Simulation summary

Within r2SCAN, triclinic InAl₂Ga₃N₆ [P1, triclinic] is found to have a static dielectric constant of 9.8.
Within PBEsol, NaAlSn2O6 [R3] is found to have a formation energy of -2.04 eV/atom.
Within HSE06, orthorhombic WTiNb₂C₄ [Pmm2, orthorhombic] is found to have a theoretical band gap of 0.00 eV.
Within PET-MAD-S 1.6 (machine-learned potential), trigonal CTiV [P3m1, trigonal] (1:1 superlattice) is found to have a highest zone-centre vibration of the computed cell of 641.1 cm⁻¹.
Within PBEsol, tetragonal TaVPd₂Si₄ [P4/mmm, tetragonal] is found to have a formation energy of -0.42 eV/atom.
Within N12, Sc3AuIn2 [P4/mmm] is found to have a volume of 20.9 Å³/atom.
rhombohedral MgGeN₂ [R-3m, rhombohedral] was studied in revTPSS, where its theoretical band gap equals 2.61 eV. As measured, MgGeN2 (Pna21) has a band gap of 4.28 eV (film, optical transmittance).
Ta2WB6 [R-3m] was studied in HSE06, where its transverse speed of sound in a polycrystal equals 4.007 km/s and its elastic Debye temperature equals 636.4 K.
triclinic RbCdYBr₅Cl [P1, triclinic] (uniaxial [001] strain of -1%) was studied in DD-PBE0, where its theoretical smallest direct gap equals 6.141 eV.
Mg2Os2P [P4/mbm] was studied in HSE06, where its density of states within about 0.2 eV of the Fermi level equals 0.153 states/eV per atom.
Within optB88-vdW, tetragonal HfTiAu₂ [P4mm, tetragonal] is found to have a volume of 18.3 Å³/atom.
Within PET-OMAD-S (machine-learned potential), zinc-blende AlSb is found to have a volume of 29.1 Å³/atom. As measured, it has a volume of 28.86 Å³/atom (diffraction).
orthorhombic Mg₄SeTe₃ [Cmmm, orthorhombic] was studied in PET-OMAD-S (machine-learned potential), where its volume equals 24.3 Å³/atom.
Within PET-OMat-S (machine-learned potential), trigonal AlB₇N₈ [P3m1, trigonal] is found to have a volume of 6.5 Å³/atom.
Within r2SCAN, tetragonal Li₃PO₄ [I-42m, tetragonal] (remark: doubtful) is found to have a hole mass (harmonic mean over directions) of 8.128 m_e.
orthorhombic Mg₄SSe₃ [Pmmm, orthorhombic] was studied in PBEsol, where its formation energy equals -1.31 eV/atom.
alpha-VIr [Cmmm, orthorhombic] (uniaxial [010] strain of -1.2%) was studied in SG4, where its density of states within about 0.2 eV of the Fermi level equals 0.675 states/eV per atom, its mean Fermi velocity equals 2.803 10⁵ m/s, its energy relative to the unstrained cell equals 1.803 meV/atom and its uniaxial stress, positive in tension equals -3.408 GPa.
hexagonal Sc₂Si [P-62m, hexagonal] was studied in PBEsol, where its volume equals 19.6 Å³/atom.
PtPdNi2Si2 [P4mm] was studied in r2SCAN, where its formation energy equals -0.66 eV/atom.
tetragonal Ti₂Rh₂AsP [P-4m2, tetragonal] was studied in HLE16, where its hole mass (harmonic mean over directions) equals 0.654 m_e.
tetragonal rutile SnO₂ (biaxially strained by -2.4% in the (100) plane) was studied in r2SCAN0, where its theoretical smallest direct gap equals 4.701 eV, its energy relative to the unstrained cell equals 13.82 meV/atom and its mean in-plane stress, positive in tension equals -7.842 GPa. Experimentally, unstrained SnO2 (P42/mnm) has a band gap of 3.6 eV (300 K, optical).
Li2YO6I [R-3] was studied in PBEsol, where its elastic constant C33 equals 183.5 GPa, its elastic constant C44 equals 76.22 GPa, its Poisson's ratio (Hill average) equals 0.255, its longitudinal speed of sound in a polycrystal equals 6.481 km/s, its transverse speed of sound in a polycrystal equals 3.716 km/s and its elastic Debye temperature equals 543.7 K.
Within r2SCAN, orthorhombic BaCaMo₄O₈ [Amm2, orthorhombic] (uniaxial [001] strain of +2.4%) (remark: without LO-TO splitting) is found to have a highest zone-center phonon frequency of 608 cm-1.
orthorhombic Fe₂BiSbO₈ [Immm, orthorhombic] (+2.4% uniaxial deformation along [100], cell otherwise fixed) was studied in TASK, where its theoretical band gap equals 1.20 eV.